DFT results

| Formula | Space group | System | Theory | Remark | Result | observed |
|---|---|---|---|---|---|---|
| ScInSe2 | R3m | - | r2SCAN+rVV10 | - | bulk modulus 47 GPa | - |
| MgCuGa2 | Cmcm | (112) surface | r2SCAN | - | work function 4.2 eV | - |
| Ba4ScZr2TaO12 | I4/mmm | elements: metals | r2SCAN | - | minimum site-exchange energy of two unlike atoms -0.07 eV | - |
| Cu4Mo5O17 | P-1 | - | r2SCAN | - | mass density 5.35 g/cc; ΔE vs. competing phases 1 meV atom⁻¹; cohesive energy (E_coh) 5.26 eV per atom | - |
| ZnAlSbTe | R3m | (01-15) surface | r2SCAN+rVV10 | may be polar | surface energy γ 0.8 J/m² | - |
| Fe2AlB2 | Pbam | - | r2SCAN | - | elastic shear modulus 163 GPa; modulus of elasticity in tension 399 GPa | Fe2AlB2 (Cmmm): shear modulus = 107.7 GPa (298 K, mechanical resonance), Young's modulus = 264.5 GPa (298 K, mechanical resonance) |
| Pt4InGe3 | Cmc2_1 | (100) surface | r2SCAN | - | surface energy γ 1.2 J/m² | - |
| La2CdPdO6 | P2_1/c | - | r2SCAN | - | calculated energy gap 1.7 eV | - |